1. Zn6AgPd2(10-10) [P-62m], 19.2 Å film: HSE06 hybrid DFT density of states N(E) averaged over approximately EF ± 0.2 eV 0.248 states/eV per atom
2. PtNbSi [Pnma], iridium-for-platinum substitution, 1 in 8: r2SCAN meta-GGA ΔE_sub -0.21 eV
3. Y4Zr3O12 [R-3], (10-11) surface, 9.6 Å film: DFT-LDA ionization potential 5.71 eV
4. Zn3MgSi2O8 [Imm2], aluminum-for-magnesium substitution, 1 in 4: DFT (PBEsol) ΔE_sub 1.46 eV
5. BiSbSeTe2 [Cm], free-standing 2D crystal, 2 layers: SG4 (remark: doubtful) electron affinity χ 4.47 eV
6. Ni3Ru2Si5 [Cmmm]: revTPSS density of states N(E) averaged over approximately EF ± 0.4 eV 0.349 states/eV per atom
7. RuAl2 [I4/mmm], Ag substituting for Ru, 1 in 16: HSE06 hybrid DFT calculated largest gap near EF 0.211 eV, calculated gap between the highest occupied and lowest unoccupied levels 0.000 eV [experiment: undoped RuAl2 (Fddd): band gap = 0.3 eV (polycrystal, 95% dense, Arrhenius fit of resistivity above 500 K)]
8. Pt2MnTa [P4/mmm], neutral antisite platinum on the manganese sublattice, 32-atom cell, from the pure elements: DFT (PBEsol) E_f -0.13 eV
9. Ca3AsP2 [P-62m], neutral interstitial nitrogen atom, 36-atom cell: optPBE-vdW (remark: doubtful: the moment doesn't fit the electron count, so bands are partly filled on this k-mesh) total spin moment per cell 0.749 μB, maximum atom-resolved spin moment 0.130 μB
10. Ga6Ni4Ca [P-6m2]: optB88-vdW (remark: doubtful: it includes the strain energy of another functional's geometry) formation energy from the elements -0.36 eV/atom
11. SrIn8 [I4/mmm]: DFT-LDA density of states N(E) averaged over approximately EF ± 0.2 eV 0.433 states/eV per atom
12. Ti6CN2O3 [P-1], neutral titanium vacancy defect (next to 1 C, 2 N and 3 O), 36-atom cell: PBEsol+DMFT largest long-lived d-shell local moment in the paramagnetic state 0.151 μB, maximum equal-time d-shell moment 1.482 μB
13. GeBiSbTe4 [P2], neutral Bi-on-Te antisite (next to 1 Bi, 1 Ge and 2 Sb), 28-atom cell: r2SCAN meta-GGA average outward relaxation of the first-neighbor shell around the defect -0.068 Å, maximum change in position of a host atom 0.304 Å
14. Hf3TaFe4 [P4/mmm], (110) surface, 4.3 Å film: r2SCAN meta-GGA WF 4.07 eV
15. PrCuSb2 [P4/nmm], (100) surface, 6.5 Å film: DFT (PBEsol) average nearest-neighbor distance 2.814 Å, vertical distance between the film's topmost and bottommost nuclei 4.658 Å, shortest interatomic distance 2.532 Å
16. YCs3F6 [P-1], selenium-for-fluorine substitution (site 1 of 3), 1 in 18: MS-PBEl total spin moment per cell 0.999 μB, maximum atom-resolved spin moment 0.525 μB
17. CsCl-type RuV, molybdenum-for-vanadium substitution, 1 in 16: r2SCAN+rVV10 density of states N(E) averaged over approximately EF ± 0.4 eV 1.230 states/eV per atom
18. Ga2In3AsSb4(010) [Cm], 8.9 Å film: DFT (PBEsol) calculated energy gap 0.68 eV
19. ordered Mg3In0.5Al0.5 [P4/mmm], neutral indium vacancy defect, 32-atom cell: r2SCAN meta-GGA density of states N(E) averaged over approximately EF ± 0.4 eV 0.372 states/eV per atom
20. AgNaCl6 [P-1], neutral interstitial lithium atom, 32-atom cell: DFT-LDA calculated largest gap near EF 1.161 eV, calculated gap between the highest occupied and lowest unoccupied levels 0.000 eV
21. In2CuPd5 [Pbam], neutral palladium vacancy defect (site 3 of 3), 32-atom cell, from the pure elements: SG4 (remark: doubtful: it includes the strain energy of another functional's geometry) E_f 1.63 eV
22. Ir [R-3m], (10-11) surface, 11.7 Å film: vdW-DF-C09 density of states N(E) averaged over approximately EF ± 0.2 eV 1.270 states/eV per atom
23. Ge3Si [P3m1], B substituting for Si (site 1 of 4), 1 in 12: HSE06 hybrid DFT calculated largest gap near EF 0.759 eV, calculated gap between the highest occupied and lowest unoccupied levels 0.000 eV
24. MoZr2Ge6(001) [C222], 20.6 Å film: DFT-LDA (remark: doubtful) density of states N(E) averaged over approximately EF ± 0.2 eV 0.420 states/eV per atom
25. AlAgO2 [P63/mmc]: HSE06 hybrid DFT calculated largest gap near EF 2.865 eV, calculated gap between the highest occupied and lowest unoccupied levels 2.865 eV [experiment: AlAgO2 (Pna21): band gap = 2.83 eV]
26. SnSi5 [Cmc21]: OFR2 density of states N(E) averaged over approximately EF ± 0.4 eV 0.059 states/eV per atom
27. Nb3ZnMg2 [P4/mmm]: r2SCAN meta-GGA a-axis length 2.817 Å, cell parameter along the c axis 13.55 Å, mass density 6.060 g/cc, average nearest-neighbor distance 2.807 Å, average distance between Mg and its 12 nearest neighbours 3.023 Å
28. Al2Zn2Pd3(0001) [R-3m], 13.6 Å film: MACE-MPA-0 (machine-learned potential) E_surf 1.00 J/m2
29. Ba2N [R-3m], (11-20) surface, 7.9 Å film: DFT-LDA (remark: doubtful: it includes the strain energy of another functional's geometry) E_surf 0.29 J/m2
30. ZnLiNaO2 [C2/m]: r2SCAN meta-GGA a-axis length 10.74 Å, unit-cell parameter b 3.246 Å, cell parameter along the c axis 6.705 Å
31. Fe2GeO5(001) [Cmcm], 9.4 Å film: HSE06 hybrid DFT maximum atom-resolved spin moment 4.103 μB
32. InP [P42/mnm], (001) surface, 10.4 Å film: HSE06 hybrid DFT E_surf 0.66 J/m2 [experiment: InP (F-43m): surface energy = 0.86 J/m² ((110) face, fracture surface energy)]